DFT results

PBE+D3(BJ) gives ice XI (water) an energy relative to the C2221 structure of -36.60 meV/atom. DFT-PBEsol predicts that SiO2 (P6222) (-3% biaxial strain in the (10-10) plane) has a volume of 13.4 Å³ per atom. In the lab, unstrained SiO2 (P6222) shows a volume of 13.23 Å³/atom (diffraction). DFT-PBE gives GeO2 (C2221) (+1% biaxial strain in the (001) plane) (remark: doubtful) a hole mass (harmonic mean over directions) of 3.729 m_e. DFT-PBEsol gives Al3As2Sb (Imm2) (+1% biaxial strain in the (001) plane) a lowest optical phonon at the zone centre (negative if imaginary) of 72.68 cm⁻¹. revPBE+D3(BJ) gives GeSi3C3Sn (P3m1) (+1% axial strain in the [1-100] direction) a computed band gap of 0.00 eV. DFT-PBE gives SnGe (P63mc) (-1.2% biaxial strain in the (11-20) plane) (remark: without LO-TO splitting) a highest zone-center phonon of 231 cm⁻¹. LAK predicts that HgPbO3 (R32) (remark: doubtful) has a density of states within about 0.2 eV of the Fermi level of 0.081 states/eV per atom. DFT-PBEsol gives Sc2GaAlO6 (P-6m2) (biaxially strained by -2.4% in the (11-20) plane) a volume of 10.4 Å³ per atom.